Calculated properties

2H-WTe2 (P63/mmc, no. 194), two-dimensional structure, 2 layers thick / HSEsol / calculated min. direct gap 1.533 eV
Mo2Fe (Fmmm), (001) surface, 19.3 Å film / GGA-PBE / surface energy σ 2.94 J/m2
SnGe3 (R3m, no. 160), (11-20) face, hydrogen-terminated film, 4.2 Å thick / GGA-PBE / IP 4.95 eV
Cr3Si-type Mo3Al, neutral Al vacancy (V_Al), cell size N_atoms = 32 / GGA-PBEsol (remark: doubtful: the average over energy may be far from the value at the Fermi level itself, and can even change the other way) / density of electronic states g(E) within roughly 0.4 eV on either side of the Fermi level 0.455 states/eV per atom
Hf3S4Se2 (Cm, no. 8) / PBE+D3(BJ) (remark: doubtful) / electron band mass 0.52 m0
Se2S (P1, no. 1) / optB88-vdW / atomic volume 25.8 Å^3/atom
Fe3CoNi3 (Imm2), (100) surface, 6.2 Å film / MACE-MPA-0 (machine-learned potential) / surface energy σ 2.42 J/m2
Cs2S3 (Cmc21, no. 36), (100) face, 7.6-Å-thick slab / HSE06@PBE / calculated E_g 2.75 eV
AlGa3B2P6 (Pm, no. 6), C-on-P substitution (C_P) (site 6 of 6), with 8.33% carbon / GGA-PBE / unit-cell edge length a 6.365 angstrom / unit cell dimension b 3.524 angstrom / lattice parameter c 8.963 angstrom / average distance from the impurity site to the 4 nearest atoms 1.893 angstrom / change in average atomic volume -4.332 %
CuAu-ordered GaAlN2 (P-4m2), neutral Ga-on-Al antisite, 32-atom cell, from the pure elements / LAK (remark: doubtful: it includes the strain energy of another functional's geometry) / ΔE_f 1.88 eV
GeSiN2O (P21), (001) surface, 9.6 Å film / MACE-MPA-0+D3(BJ) (machine-learned potential) / surface energy σ 1.64 J/m2
Na3BSe2S (Cc, no. 9) / LDA+SOC / hole eff. mass (directional harmonic avg.) 1.717 m0
TiNbGe4 (F222, no. 22) / PET-OMAD-S (machine-learned potential) / bulk modulus B 131 GPa
Ni, substitutional Zn (Zn_Ni), with 3.7% zinc / DFT-LDA / unit-cell edge length a 3.434 angstrom / average distance from the impurity site to the 12 nearest atoms 2.441 angstrom / change in average atomic volume 0.750 %
Cd3Ga2O6 (Cm), neutral O vacancy (site 2 of 6), 33-atom cell, from the pure elements / DFT-LDA / ΔE_f 1.84 eV
MnP-type CrAs, (010) face, 7.2-Å-thick slab / GGA-PBE / surface energy σ 1.21 J/m2
chalcopyrite MgSiAs2 / HSE06@PBE / calculated min. direct gap 1.751 eV; vs observed: band gap = 1.83 eV
L21 Co2MnSi / r²SCAN (remark: doubtful: the average over energy may be far from the value at the Fermi level itself, and can even change the other way) / spin polarisation of the electronic states near the Fermi level 91.59 %
WSi2, (0001) surface slab, thickness ~9 Å, Ta replacing the outermost W atoms / GGA-PBE / work function φ 3.85 eV
hexagonal GeO2 / GGA-PBEsol / heat of formation -1.70 eV per atom; vs observed: formation enthalpy = -550 kJ/mol (298 K, thermochemical tables)
double hexagonal close-packed La / WC (remark: doubtful) / mean Fermi velocity ⟨v_F⟩ 2.297 10⁵ m/s
VCo2NiSi2 (P21/m, no. 11), (010) face, 5.3-Å-thick slab / GGA-PBEsol / surface energy σ 2.73 J/m2
KIn3 (Fm-3m, no. 225) / GGA-PBEsol / atomic volume 27.2 Å^3/atom
B27 TiSi, Bi-on-Si substitution (Bi_Si), 1 in every 16 substituted / GGA-PBE / density of electronic states g(E) within roughly 0.4 eV on either side of the Fermi level 0.455 states/eV per atom
SnSi2Ge3 (Imm2), (010) surface, 12.1 Å film, hydrogen-capped / GGA-PBEsol / E_surf with the bulk solid and H2 molecules as reference states 0.256 J/m2
WTiCAl (R3m, no. 160), neutral C vacancy (V_C), cell size N_atoms = 28 / RPBE / density of electronic states g(E) within roughly 0.4 eV on either side of the Fermi level 0.630 states/eV per atom
RhCoAs (Pnma) / GGA-PBE / unit-cell edge length a 5.949 angstrom / unit cell dimension b 3.788 angstrom / lattice parameter c 7.009 angstrom / density ρ 9.957 g cm⁻³ / average nearest-neighbor distance ⟨d_NN⟩ 2.360 angstrom / minimum atomic pair distance r_min 2.303 angstrom; vs observed: a = 5.918, b = 3.746, c = 7.029 Å (diffraction, on the paper's own axes)
RuCu2Al6 (P-3m1, no. 164) / GGA-PBE / unit-cell edge length a 4.076 angstrom / lattice parameter c 10.36 angstrom / density ρ 4.348 g cm⁻³ / average nearest-neighbor distance ⟨d_NN⟩ 2.508 angstrom / minimum atomic pair distance r_min 2.482 angstrom
AlB2-type VB2 (P6/mmm, no. 191), neutral B vacancy (Vac_B), cell size N_atoms = 24 / GGA-PBE / density of electronic states g(E) within roughly 0.4 eV on either side of the Fermi level 0.378 states/eV per atom
Ru / GGA-PBEsol / unit-cell edge length a 2.691 angstrom / lattice parameter c 4.241 angstrom; vs observed: a = 2.706, c = 4.282 Å (hcp)
Ga4Al2P3As3 (Cm) / SCAN / hole eff. mass (directional harmonic avg.) 0.224 m0
TaNbN (P4/nmm), (100) surface, 7.8 Å film / DFT-LDA (remark: doubtful: it includes the strain energy of another functional's geometry) / surface energy σ 3.02 J/m2